Simulation summary

CuCd2AlTe4 (I-42m) by DFT-r2SCAN => heat of formation -0.48 eV atom⁻¹
K2PbTe2 (C2/c) by r²SCAN+rVV10 => heat of formation -0.87 eV atom⁻¹
ReBe16Sn7Ge8As32 (P-4) by DFT-r2SCAN => heat of formation -0.20 eV atom⁻¹
AgZn2GaO4 (No. 121) by DFT-r2SCAN => heat of formation -1.45 eV atom⁻¹
AgCd2AlSe4 (No. 121) by DFT-HSE06 => heat of formation -0.77 eV atom⁻¹
BaNd2CoO5 (No. 71) by DFT-r2SCAN => heat of formation -2.94 eV atom⁻¹
Fe31IrPd32 (No. 139) by DFT-r2SCAN => heat of formation -0.11 eV atom⁻¹
HfTaB4 (P6/mmm) by DFT-r2SCAN => heat of formation -0.89 eV atom⁻¹
Pr2MgSb4 (No. 115) by r²SCAN+rVV10 => heat of formation -0.93 eV atom⁻¹
La7ScTi8Sb8O48 (P312) by DFT-r2SCAN => heat of formation -2.82 eV atom⁻¹
RuNbO4 (C2/m) by DFT-r2SCAN => heat of formation -2.05 eV atom⁻¹
TlErTe2 (No. 166) by r²SCAN+rVV10 => heat of formation -1.22 eV atom⁻¹
NdCoSi (No. 129) by DFT-r2SCAN => heat of formation -0.65 eV atom⁻¹
SiSe2 (No. 14) by rev-vdW-DF2 => heat of formation -0.39 eV atom⁻¹ [experimental value: SiSe2 (Ibam): formation enthalpy -180 kJ/mol (298 K, thermochemical tables)]
Ti4N3 (R-3m), no spin by DFT-r2SCAN => heat of formation -1.71 eV atom⁻¹
Hf3Pd3Al2 (No. 193) by DFT-r2SCAN => heat of formation -0.75 eV atom⁻¹
HfMoN2 (Pnma) by DFT-r2SCAN => heat of formation -1.26 eV atom⁻¹
Cu6Au (R-3m) by DFT-r2SCAN => heat of formation 0.03 eV atom⁻¹
Nb4Ni2C (No. 227) by DFT-r2SCAN => heat of formation -0.40 eV atom⁻¹
AlB2-type ZrB2 (No. 191), spin-restricted by DFT-r2SCAN => heat of formation -1.06 eV atom⁻¹ [experimental value: ZrB2 (P6/mmm): formation enthalpy -78 kcal/mol (single crystal, 298.15 K)]
Sc4BiS2 (No. 62) by DFT (LDA) => heat of formation -1.48 eV atom⁻¹
Mg9Cu4 (No. 139) by DFT-r2SCAN => heat of formation -0.03 eV atom⁻¹
spiroffite (Mn2Te3O8) by r²SCAN+rVV10 => heat of formation -1.44 eV atom⁻¹
Ba3Sn2As4 (No. 14) by r²SCAN+rVV10 => heat of formation -1.02 eV atom⁻¹
CdGa2Se2S2 (C2) by HSE06+D3 => heat of formation -0.78 eV atom⁻¹
InTe (No. 160) by HSE06+D3 => heat of formation -0.37 eV atom⁻¹ [experimental value: InTe (I4/mcm): formation enthalpy -71.2 kJ/mol (298.15 K, direct synthesis in a calorimetric bomb)]
LiPt2Bi4 (No. 166) by optB86b-vdW => heat of formation -0.30 eV atom⁻¹
V2Ru3Si (No. 65) by DFT-r2SCAN => heat of formation -0.52 eV atom⁻¹
half-Heusler ZrPtSn by DFT-r2SCAN => heat of formation -1.15 eV atom⁻¹
Sc4TiN4 (No. 87) by DFT-r2SCAN => heat of formation -1.88 eV atom⁻¹
Tl2ZnSiTe4 (No. 121) by DFT-r2SCAN => heat of formation -0.36 eV atom⁻¹
RbZn4P3 (No. 123) by DFT-r2SCAN => heat of formation -0.41 eV atom⁻¹